Simulation summary

Compound; Symmetry; observed; Theory; Result
L12 ScGa₃; Pm3̄m; volume 17.17 Å³/atom (diffraction); MACE-MPA-0 (machine-learned potential); cell volume per atom 17.6 Å^3/atom
antarcticite (CaH₁₂O₆Cl₂); -; -; DFT-PBEsol; electron effective mass 0.45 m₀